Simulation summary

Crystal & Symmetry & Case & Theory & Theoretical largest gap near E$_{F}$ [eV] & Theoretical energy separation between the highest filled and lowest empty states [eV] & experimental value \\
\hline
CuScBaSe$_{3}$ & P2$_{1}$/m & - & DFT (PBEsol) & 0.294 & 0.294 & - \\
Tl$_{2}$LaP$_{2}$S$_{7}$ & C2/m & neutral Cu at an interstitial site, 24-atom cell & DFT (PBEsol) & 1.580 & 0.000 & - \\
Cs2SnBr4I2 & I4/mmm & neutral I-on-Br antisite, 36-atom cell & HSE06 hybrid DFT & 2.065 & 1.581 & Cs2SnBr4I2 (alloy, Fm-3m): band gap 1.63 eV (film, from diffuse reflectance spectra) \\
Cs$_{2}$PoAt$_{6}$ & Fm-3m & Al-on-Po substitution, 1 in 4 & DFT (PBEsol) & 0.464 & 0.000 & - \\
ordered Pb$_{2}$SnS$_{1.5}$Te$_{1.5}$ & P3m1 & - & B3LYP & 1.210 & 1.210 & - \\
Ag2ZnCl4 & I-4 & - & B1WC & 3.577 & 3.577 & - \\
ZrPtSSe3 & Pm & neutral Pt-on-Zr antisite, 24-atom cell & evGW0@r2SCAN & 1.038 & 1.038 & - \\
AlYO$_{2}$S & P4mm & Ca-on-Y substitution, 12.5% Ca & HSE06 hybrid DFT & 4.623 & 0.000 & - \\